tetragonal Gd5In in P4/mmm
functional: DFT (r2SCAN)
remark: doubtful: it relaxed to a cell whose proportions differ from the given one's by over 8%
computed energy gap: 0.00 eV

orthorhombic VMo in Cmmm, at the lattice parameters of VAl
functional: DFT (r2SCAN)
computed energy gap: 0.00 eV

3R-niobium(IV) sulfide in R3m
functional: LDA+SOC
computed energy gap: 0.00 eV
experiment: NbS2 (P63/mmc): band gap = 0 eV (a metal, no gap)

rhombohedral CsKSe in R-3m
functional: hybrid DFT (HSE06)
computed energy gap: 2.77 eV

tetragonal zinc diarsenide (ZnAs2) in I4_122, at the lattice parameters of CdAs2
functional: DFT (r2SCAN)
remark: doubtful: the gap is so narrow that the bands may be crossed or inverted
computed energy gap: 0.13 eV
experiment: unstrained ZnAs2 (P21/c): band gap = 0.9 eV (298 K)

WZ aluminium arsenide
functional: GAM
computed energy gap: 1.66 eV
experiment: AlAs (zinc blende, F-43m): band gap = 2.2 eV (300 K)

KNaSb2O4 in C2
functional: hybrid DFT (HSE06)
computed energy gap: 2.99 eV

rhombohedral SnGeBi2Te5 in R3m
functional: hybrid DFT (HSE06)
computed energy gap: 0.40 eV

rhombohedral CaHOF in R3m
functional: vdW-DF3-opt2
computed energy gap: 4.73 eV

InAlBSb3 in Cm
functional: hybrid DFT (HSE06)
computed energy gap: 0.39 eV

monoclinic HfZrPtS6 in Cm
functional: hybrid DFT (HSE06)
computed energy gap: 1.88 eV

tetragonal Ta5Rh2 in I4/mmm
functional: HISS
computed energy gap: 0.00 eV

CaZrGa in P4/nmm
functional: HSE12s+SOC
computed energy gap: 0.00 eV

trigonal ordered ZnS0.5Se0.5 in P3m1, at p = 2 GPa
functional: DFT (LDA)
computed energy gap: 1.69 eV

cubic LiZrIrSn in F-43m
functional: DD-PBE0
computed energy gap: 1.83 eV

orthorhombic VMoGe4 in Cmmm
functional: OFR2
computed energy gap: 0.00 eV